Calculated properties

## KNa$_2$ZnH$_5$ [#71], (001)-plane biaxial strain: -0.5%
PBEsol results
volume: 12.6 Å³ per atom

## Ru$_2$NiAl$_3$ [#164], at p = 7.5 GPa
PBEsol results
volume: 12.2 Å³ per atom

## ordered AlP$_{0.2}$Sb$_{0.8}$ [#160]
PBEsol results
volume: 27.3 Å³ per atom

## RbGaBr$_3$ [#12]
r²SCAN results
volume: 37.1 Å³ per atom

## Ag$_2$ZnSiSe$_2$S$_2$ [#7]
PET-OMat-S+D3(BJ) (machine-learned potential) results
volume: 22.0 Å³ per atom

## La$_3$Zn$_2$Ga [#123]
BLYP results
volume: 28.4 Å³ per atom

## AgRhCu$_3$ [#10]
HSE06 results
volume: 13.6 Å³ per atom

## InAl$_2$GaAsBi$_3$ [#6]
Hartree-Fock results
volume: 31.6 Å³ per atom

## PbWF$_6$ [#225]
LDA results
volume: 20.4 Å³ per atom

## Ta4N2PAs [P-6m2]
MACE-MPA-0 (machine-learned potential) results
volume: 13.4 Å³ per atom

## D022 NbAl3 [I4/mmm]
optB88-vdW results
volume: 16.1 Å³ per atom

## CuGaI$_4$ [#82], at p = 0.5 GPa
CHGNet 0.3.0+D3(BJ) (machine-learned potential) results
volume: 32.9 Å³ per atom
lab value: CuGaI4 (I-4) at ambient pressure: volume 35.91 Å³/atom (diffraction)